According to SG4, BaRh₂Sn [#166] has a calculated band gap of 0.0 eV.
At the GW (G0W0@r2SCAN) level, Mg₂SeTe [#122] shows a calculated lowest direct band-gap energy E_dir of 3.962 eV.
At the PET-OMat-S (machine-learned potential) level, As₄Ta₃Y₄Zr [#12] shows a volume per atom of 21 Å^3/atom.
At the r2SCAN meta-GGA level, tetragonal BaO₂ (+0.75% uniaxial strain along [110]) shows a volume per atom of 17 Å^3/atom. In the lab, unstrained BaO2 (I4/mmm) shows a volume of 16.33 Å³/atom (diffraction).
At the HISS level, CMgN₂ [#194] (+2.25% shear strain between [1-100] and [0001]) shows a calculated band gap of 5.6 eV.
According to SevenNet-l3i5 (machine-learned potential), LiSi2As3 [Imm2] has an isotropic shear modulus μ (Hill approximation) of 19.53 GPa, an aggregate Young's modulus Y (VRH) of 52.77 GPa, a Poisson's ratio (Voigt–Reuss–Hill average) of 0.351, a longitudinal sound speed in the polycrystalline material of 4.857 km/s, a polycrystalline shear wave velocity of 2.329 km/s and an elastic Debye temperature θD of 277.7 K.
According to WC, GaS₃Sb [#161] has a volume per atom of 22 Å^3/atom.
At the PET-MAD-S 1.6+D3(BJ) (machine-learned potential) level, As₃Nb₃PSb₂Ta₃ [#5] (-1.5% biaxial strain in the (001) plane) shows a volume per atom of 18 Å^3/atom.
At the r2SCAN meta-GGA level, CoFePt₄Ta₂ [#65] shows a lowest zone-center optical phonon frequency (negative if imaginary) of 78.83 cm^-1.
At the r2SCAN meta-GGA level, GaNbPt [#216] (remark: without LO-TO splitting) shows a highest-frequency Γ mode without LO–TO splitting of 213 cm^-1.
According to GGA-PBEsol, L12 Pd₃Ti (-3% uniaxial strain along [111]) (remark: without LO-TO splitting) has a highest-frequency Γ mode without LO–TO splitting of 239 cm^-1.
At the HSE06 hybrid DFT level, Ni₃RhZn₄ [#123] shows a bulk modulus K of 161 GPa.
According to r2SCAN meta-GGA, RbMgAuSe2 [P2/c] has a formation energy from the elements of -1.1 eV per atom.
According to GGA-PBEsol, Cl₂CrO₂Sr₂ [#139] (on the lattice of Sr2CoO2Cl2) has a lowest zone-center optical phonon frequency (negative if imaginary) of 97.79 cm^-1.
According to PET-OMAD-S (machine-learned potential), BaBrKSe [#123] has a bulk modulus K of 25 GPa.
According to vdW-DF3-opt1, CdMg₂S₂Se₂Zn [#8] has a formation energy from the elements of -1.0 eV per atom.